HSE06+D3(BJ) run on C4H12Br2CuN20 (space group No. 104), at the lattice parameters of C4H12Cl2CuN20 finished: total magnetic moment per atom = 0.03 Bohr magnetons per atom
PET-MAD-S 1.6 (machine-learned potential) run on Hf2Pt3 (space group No. 63) finished: formation energy from the elements = -1.17 eV atom⁻¹
DFT (PBEsol) run on wolframite-type GaTaO4, under biaxial strain of -1% in the (010) plane finished: V/N = 10.5 Å^3/atom
PET-OMat-S+D3(BJ) (machine-learned potential) run on Tl2GaAl2N5 (space group I-4m2) finished: elastic stiffness coefficient c44 = 58.28 GPa, Poisson's ratio (Voigt–Reuss–Hill average) = 0.326, longitudinal wave velocity of the polycrystalline aggregate = 5.458 km s⁻¹, transverse wave speed cT in a polycrystalline solid = 2.771 km s⁻¹, θD from the mean sound velocity = 391.4 K
r2SCAN meta-GGA run on Y2S3 (space group Fddd) finished: effective mass of electrons = 0.48 mₑ
PBEsol+DMFT run on Ag6Pd2Sn3Sb (space group No. 25) finished: theoretical bandgap energy = 0.00 eV
SCAN run on SrCrO2 (space group No. 123), under biaxial strain of +2% in the (100) plane finished: largest atomic spin magnetic moment = 3.109 Bohr magnetons
RPA@r2SCAN run on TiMnIrSn (space group No. 216) finished: formation energy from the elements = -0.48 eV atom⁻¹
r2SCAN+D3(BJ) run on monoclinic L-histidine (C6H9N3O2) finished: V/N = 8.4 Å^3/atom [expt.: volume 8.97 Å³/atom (diffraction)]
MACE-MPA-0 (machine-learned potential) run on Hf2ReS5Te (space group No. 8) (remark: doubtful: it includes the strain energy of another functional's geometry) finished: formation energy from the elements = -1.03 eV atom⁻¹
BEEF-vdW run on 4H(a)-TaSe2 finished: DOS near EF (about ±0.4 eV) = 0.668 states/eV per atom
rVV10 run on C6H7NO3 (space group No. 11), at 3 GPa finished: lowest zone-center optical phonon frequency (negative if imaginary) = 50.74 cm^-1
PET-OMat-S (machine-learned potential) run on Ti2Co3Ni2Al3 (space group No. 99) finished: polycrystalline shear modulus in the Voigt-Reuss-Hill approximation = 56.84 GPa, Hill-averaged Young's modulus = 152.4 GPa, elastic stiffness coefficient c11 = 193.2 GPa, elastic stiffness coefficient c12 = 125.0 GPa, elastic stiffness coefficient c13 = 149.0 GPa, elastic stiffness coefficient c33 = 213.1 GPa
r2SCAN meta-GGA run on In3Al2P5 (space group No. 160), under biaxial strain of -3% in the (11-20) plane finished: direction-averaged hole mass mh (harmonic mean) = 0.296 mₑ, E_strained − E_unstrained = 20.89 meV per atom, half-trace of the in-plane stress tensor (compression negative) = -4.775 GPa
r2SCAN meta-GGA run on BaVS2H (space group No. 123) finished: mass per unit volume = 4.410 g/cm^3, nearest-neighbor distance averaged over all atoms = 2.415 angstrom, cell length a = 4.842 angstrom, cell parameter along the c axis = 4.069 angstrom, mean distance between the sulfur site and the 2 closest atoms = 2.421 angstrom
r2SCAN meta-GGA run on Ni5B2 (space group No. 65), FM spin arrangement finished: V/N = 9.1 Å^3/atom
HSE12 run on TiAg2Al5 (space group I4/mmm) finished: V/N = 16.1 Å^3/atom
TPSS run on RaN2 (space group No. 15), under biaxial strain of +1.5% in the (010) plane finished: DOS near EF (about ±0.2 eV) = 0.584 states/eV per atom
HSE06 hybrid DFT run on Ca4Mg4Si3Ge (space group I4mm), +1.5% biaxial strain in the (001) plane finished: cell length a = 6.296 angstrom, cell parameter along the c axis = 14.48 angstrom, mass per unit volume = 2.398 g/cm^3, nearest-neighbor distance averaged over all atoms = 2.876 angstrom, shortest Mg–neighbor distance in the first coordination shell = 2.771 angstrom, longest Mg–neighbour distance in the first coordination sphere = 3.352 angstrom
MACE-MPA-0 (machine-learned potential) run on BaTi2O5 (space group Pnma), +0.75% biaxial strain in the (100) plane finished: E_strained − E_unstrained = 0.738 meV per atom, half-trace of the in-plane stress tensor (compression negative) = 1.098 GPa
RPA@r2SCAN run on TaAsS (space group No. 71) finished: formation energy from the elements = -0.76 eV atom⁻¹
HSE06 hybrid DFT run on Ca2Au3P (space group R-3m) (remark: doubtful: it includes the strain energy of another functional's geometry) finished: formation energy from the elements = -0.50 eV atom⁻¹
LAK run on GaAlN2 (space group P3m1), P3m1 order with 25% unlike pairs (remark: doubtful: it includes the strain energy of another functional's geometry) finished: formation energy from the elements = -1.14 eV atom⁻¹
WC run on Mg2AuInS4 (space group No. 38) (remark: doubtful: it includes the strain energy of another functional's geometry) finished: total energy with respect to the I-42m-ordered phase = 50.94 meV per atom